Computed values

1. Sc$_{3}$GeS$_{2}$ in Immm, orthorhombic, wavelength: 633, thickness: 10: PBEsol, for the best-conducting or the mean polarisation (remark: above a zero of ε1 at 1.09 eV that is too damped to count) lowest plasmon energy for the most conductive or the average polarisation 17.91 eV
2. Zr$_{8}$C$_{3}$O$_{2}$ in C2/m, monoclinic: r2SCAN shear modulus 95 GPa, elastic modulus (E) 239 GPa
3. ScSbS$_{3}$ in Pnma, orthorhombic: r2SCAN, of the electrons alone, at long wavelengths linear birefringence 0.214, refractive index 2.844
4. Cd$_{4}$Te$_{3}$Se in P$\bar{4}$3m, cubic: r2SCAN+rVV10 density 5.74 g cm⁻³, energy relative to competing phases 11 meV/atom, cohesive energy 2.50 eV per atom
5. Zn$_{2}$Sn$_{2}$As$_{3}$P in C2, monoclinic: r2SCAN+rVV10 computed smallest direct gap 0.58 eV
6. L12 yttrium trialuminide: r2SCAN volume 19 Å³/atom
7. AlNbO4 in Cmmm: HSE06 volume 10 Å³/atom
8. chalcopyrite LGSe: r2SCAN computed band gap E$_{g}$ 2.7 eV [experiment: band gap 3.4 eV (powder, optical band gap)]
9. tetragonal tin monophosphide: r2SCAN+rVV10 volume 22 Å³/atom
10. CuAlSeS in Cc, monoclinic: r2SCAN volume 20 Å³/atom
11. Li4Sr3Si2N6 in C2/m, (11-1) surface: r2SCAN specific surface energy 0.9 J/m²
12. pyrochlore lanthanum cerate: r2SCAN+rVV10 density 6.41 g cm⁻³, energy relative to competing phases 28 meV/atom, cohesive energy 7.10 eV per atom
13. NaInGeSe$_{4}$ in I$\bar{4}$, tetragonal: Kwant, on bands from HSE06 with spin-orbit coupling peak forward tunneling current density -1 log₁₀ of A/cm², zero-bias tunnelling resistance-area product R$_{0A}$ -0.7 log₁₀ of Ω cm², J$_{tunnel}$ at 0.3 V reverse bias 1.3 log₁₀ of A/cm²
14. Ga$_{2}$Al$_{4}$O$_{9}$ in C2/m, monoclinic: r2SCANh, of the electrons alone, at long wavelengths linear birefringence 0.027, refractive index 1.767
15. ottemannite tin sesquisulfide(001) slab: r2SCAN+rVV10 VBM depth below vacuum 5.5 eV [experiment: Sn2S3 (Pnma): ionisation energy 4.66 eV (single crystal, XPS valence band edge and secondary electron cutoff)]
16. Cd$_{11}$In in Amm2, orthorhombic: Meep, on r2SCAN ER of the wire-grid polarizer (WGP) at 193 nm -4.3 dB, WGP transmission T (λ = 193 nm) 21 %
17. cubic Sc2O3 in Ia-3, (111) surface: r2SCAN+rVV10 VBM depth below vacuum 6.4 eV
18. KZnSb(0001) slab in P6$_{3}$/mmc, hexagonal: r2SCAN VBM depth below vacuum 1.5 eV
19. hafnium trisulfide in P2$_{1}$/m, monoclinic: HSE06+D3 computed smallest direct gap 1.97 eV, density 5.83 g cm⁻³, energy relative to competing phases -75 meV/atom [experiment: density 5.7 g/cm³; HfS3 (monoclinic ZrSe3-type, P21/m): smallest direct gap 2.3 eV (nanostructure, UV-vis-NIR absorption)]
20. Mg$_{2}$Cu$_{3}$Zn in P6$_{3}$/mmc, hexagonal: r2SCAN Drude plasma frequency calculated with r2SCAN 5.96 eV, r2SCAN square-wire resistivity ρ (w = 8 nm, T = 300 K) 15.1 micro-ohm cm, electrical resistivity due to phonon scattering at 77 K, calculated with Ziman's formula and the r2SCAN functional 1.24 micro-ohm cm, Drude mean free time of electrons at room temperature from the r2SCAN functional 16.4 fs, r2SCAN relative temperature coefficient of the electron-phonon resistivity, d(ln ρ)/dT, at room temperature 0.366 % per K, ρ$_{max}$/ρ$_{min}$ over crystal directions 1.96
21. cubic GeTe in Fm-3m: r2SCAN+rVV10 density 6.33 g cm⁻³, cohesive energy 3.30 eV per atom [experiment: density 6.14 g/cm³ (halite); GeTe (R3m): cohesive energy 589 kJ/mol (heats of formation)]
22. Ta$_{3}$Nb$_{7}$ in C2/m, monoclinic: r2SCAN intermediate principal plasma energy normalized to the largest 1, flat-surface absorptance averaged over the solar spectrum 31 %, luminous transmittance in daylight (200 nm film) 0.00 %, quasi-static Q$_{LSPR}$ (−ε$_{1}$/ε$_{2}$) at 555 nm 0.00, 555 nm reflectivity 48 %, difference in reflectivity between polarization directions at a wavelength of 555 nm 0 points
23. Ba$_{6}$Rh$_{2}$Ag in P$\bar{3}$1m, trigonal: r2SCAN (remark: the magnetic order is undecided) magnetic moment per atom 0.0 μ_B/atom
24. Cu$_{2}$Cd$_{3}$(PO$_{4}$)$_{4}$ in P1, triclinic: r2SCAN's bands fitted to HSE06's (with spin-orbit coupling) energy gap E$_{g}$ of the band structure used, at the HSE06+SOC level 1.94 eV